DFT results

Ba2Ag2O2Se (space group Immm, no. 71) was studied in r²SCAN, where its conduction-band effective mass equals 0.25 m₀.

Within GGA-PBEsol, InAlB2P4 (space group P3m1) (-1.5% biaxial strain in the (0001) plane) is found to have a DOS within ~0.2 eV of EF of 0.187 states/eV per atom, a strain energy Es of 4.718 meV atom⁻¹ and a mean in-plane stress σ∥ (positive = tensile) of -3.030 GPa.

Within r²SCAN, Cs5AgAs2 (space group R-3m, no. 166) is found to have a conduction-band effective mass of 0.23 m₀.

Within HSE06, ordered PbCdS0.5Se1.5 (space group Cm, no. 8) is found to have an a-axis length of 13.76 angstrom, a b-axis length of 4.154 angstrom, a unit cell dimension c of 7.204 angstrom, a D_calc of 7.441 g/cm3, an average nearest-neighbor distance ⟨dNN⟩ of 2.864 angstrom and a conventional-cell β of 100.1 degrees.

Within GGA-PBEsol, BeZnSeTe (space group Pmm2, no. 25) (-3% biaxial strain in the (010) plane) is found to have a calculated minimum direct energy gap of 0.997 eV.

Al2B4As3PSb2 (space group Cm, no. 8) (+1.5% uniaxial strain along [010]) was studied in r²SCAN, where its volume per atom equals 18 A^3/atom.

Within vdW-DF-cx, antifluorite dimagnesium carbide (-2% uniaxial strain along [111]) is found to have a calculated band gap of 0.6 eV.

TiCo2IrSi5 (space group P3m1) (-0.5% biaxial strain in the (0001) plane) was studied in HSE06, where its calculated band gap equals 0.0 eV.

Within r²SCAN, PtS (platinum(II) sulfide) (space group P4_2/m, no. 84) (+2.25% shear strain between [100] and [001]) (remark: doubtful) is found to have a direction-averaged hole mass mh (harmonic mean) of 0.701 m₀.

Within HSE06, Cu3MnSe2S2 (space group Cmm2, no. 35) is found to have a total magnetic moment per atom of 0.2 μ_B/atom.

SC16 gallium arsenide (space group Pa-3, no. 205) (-3% uniaxial strain along [111]) was studied in r²SCAN, where its calculated band gap equals 0.0 eV. In experiments on unstrained GaAs (sphalerite, F-43m), the band gap is 1.43 eV (at Γ).

Within r²SCAN, WNi4Al3 (space group I4/mmm) (+2% uniaxial strain along [001]) is found to have a mean transverse strain ε_trans of -0.819 %.

PdTeO3 (space group P2_1/m, no. 11) (+2% biaxial strain in the (001) plane) was studied in HSE12, where its calculated band gap equals 2.8 eV.

Within vdW-DF2, CoNi2 (space group C2/m, no. 12) (-3% uniaxial strain along [010]) is found to have a total magnetic moment per atom of 0.9 μ_B/atom.

Within HSE06, In5GaN5As (space group Cm) is found to have a calculated band gap of 0.0 eV.

V4Mo3Rh (space group P4/mmm, no. 123) was studied in PET-OMat-S (machine-learned potential), where its ΔHf equals -0.2 eV per atom.

GeC (germanium carbide) (space group P6_3/mmc, no. 194) (-3.6% uniaxial strain along [0001], other dimensions held) was studied in GW (G₀W₀@HSE06), where its calculated band gap equals 0.7 eV.

Ca3Ag3As2Sb (space group P-62m, no. 189) was studied in LAK (remark: doubtful: it includes the strain energy of another functional's geometry), where its ΔHf equals -0.7 eV per atom.

Rh2ZnNiBi8 (space group I4/mmm, no. 139) was studied in GGA-PBEsol, where its elastic stiffness constant C33 equals 139.9 GPa, its elastic stiffness constant C44 equals 12.13 GPa, its Poisson's ratio (Voigt–Reuss–Hill average) equals 0.371, its longitudinal sound speed in the polycrystalline material equals 3.185 km s⁻¹, its shear sound speed (polycrystalline) equals 1.443 km s⁻¹ and its θD from elastic constants equals 165.9 K.

BeHgCdS3 (space group Imm2) (on the lattice of BeHgZnS3) was studied in GGA-PBEsol, where its onset of the high-absorption region (α ≥ 10/μm) equals 2.541 eV, its reflectance (589 nm) equals 25.34 %, its index of refraction at 589 nm equals 3.013, its extinction coefficient k at 589 nm equals 0.197, its index of refraction at 193 nm equals 2.723 and its extinction coefficient k at 193 nm equals 1.985.

Within GGA-PBEsol, Au6In (space group R-3, no. 148) is found to have a volume per atom of 18 A^3/atom.

Within r²SCAN, PbO2 (lead dioxide) (space group I4_1/amd, no. 141) (+1% biaxial strain in the (100) plane) is found to have a volume per atom of 16 A^3/atom. In experiments on unstrained PbO2 (P42/mnm), the volume is 13.88 Å³/atom (diffraction).

Sc2SbBi (space group R-3m, no. 166) was studied in rSCAN, where its DOS within ~0.2 eV of EF equals 0.163 states/eV per atom and its ⟨vF⟩ equals 6.554 10⁵ m/s.

Within LDA, Ge2SSe (space group Pmn21) (+1.6% biaxial strain in the (010) plane) (remark: doubtful: it relaxed to a cell whose proportions differ from the given one's by over 8%) is found to have a conduction-band effective mass of 0.19 m₀.